Simulation summary

Eu2(CN2)Cl2 in #12 by r2SCAN meta-GGA -> bulk modulus 48 GPa
AgSbTe2 in Fd-3m by r2SCAN meta-GGA -> bulk modulus 53 GPa; vs lab value: AgSbTe2 (rocksalt (B1), disordered Ag/Sb, Fm-3m): bulk modulus = 45 GPa (powder, 300 K, high-pressure X-ray diffraction)
CsRbLiI3 in #63 by r2SCAN meta-GGA -> bulk modulus 12 GPa
LaNi2AsN in #63 by r2SCAN meta-GGA -> bulk modulus 148 GPa
Li2BeGeO4 in #7 by r2SCAN meta-GGA -> bulk modulus 108 GPa
Tl2Hg3Ge2Se8 in #16 by r²SCAN+rVV10 -> bulk modulus 29 GPa
BaTe2O7 in #13 by r2SCAN meta-GGA -> bulk modulus 64 GPa
MnFeB in #69, no spin by r2SCAN meta-GGA -> bulk modulus 344 GPa